| Formula | Space group | Case | Method | Cell volume per atom [Å3/atom] | measured |
|---|---|---|---|---|---|
| trigonal Zn5MgS4Se2 | P3m1, No. 156 | under biaxial strain of +1% in the (0001) plane | optPBE-vdW | 22 | - |
| NaAuAl2Se4 | I-4 | - | N12 | 25 | - |
| trigonal VNb5CN5 | P3m1, No. 156 | - | r2SCAN | 11 | - |
| VIr3 | Pm-3m | at 9 GPa | HSE06 | 13 | VIr3 (Pm-3m) at ambient pressure: volume 13.85 Å³/atom (diffraction) |
| cubic V2Nb | Fd-3m, No. 227 | - | HISS | 15 | - |
| monoclinic ZrAg2RbKTe4 | P2, No. 3 | - | r2SCAN | 35 | - |
| tetragonal Ti2Hf2O | P4/mmm, No. 123 | +2% uniaxial strain parallel to [110] | rSCAN | 16 | - |
| orthorhombic TaBa2RbO5 | Immm, No. 71 | - | r2SCAN | 18 | - |
| monoclinic ordered Sr0.75Ca0.25SbN | Cm, No. 8 | - | r2SCAN | 23 | - |
| hexagonal AuAgLi6O2 | P-6m2, No. 187 | - | HSE06 | 16 | - |
| tetragonal SnScTe | P4/nmm, No. 129 | under biaxial strain of -0.5% in the (001) plane | LDA | 23 | - |
| Mg4HgZnTe6 | P3m1 | - | B3LYP | 35 | - |
| rhombohedral Sn6AuNi5 | R-3, No. 148 | - | HSE06 | 18 | - |
| cubic AuK3CsCl3 | Pm-3m, No. 221 | - | LDA | 33 | - |
| trigonal ordered Ba0.5Ca0.5CuZn | P-3m1, No. 164 | - | MS-B86bl | 24 | - |
| YFe2Zn | R3m | - | PBEsol | 17 | - |
| trigonal Ga6P2AsSb3 | P3m1, No. 156 | - | r2SCAN+rVV10 | 25 | - |
| HfSe2 | P21/c | - | MS0 | 23 | - |
| trigonal TiZrHfTe6 | P312, No. 149 | - | LDA | 27 | - |
| monoclinic SnSc6Si2Te3 | C2/m, No. 12 | - | OFR2 | 23 | - |
| Y2In | P63/mmc | +1.2% uniaxial strain along [1-100] | HSE06 | 29 | unstrained Y2In (P63/mmc): volume 28.26 Å³/atom (diffraction) |
| triclinic AlGaHgSeTe3 | P1, No. 1 | - | mBEEF | 32 | - |
| hexagonal Hf4AsC2S | P-6m2, No. 187 | - | BEEF-vdW | 15 | - |
| double perovskite strontium aluminum tantalate | - | +2.4% uniaxial strain parallel to [001] | r2SCAN | 12 | - |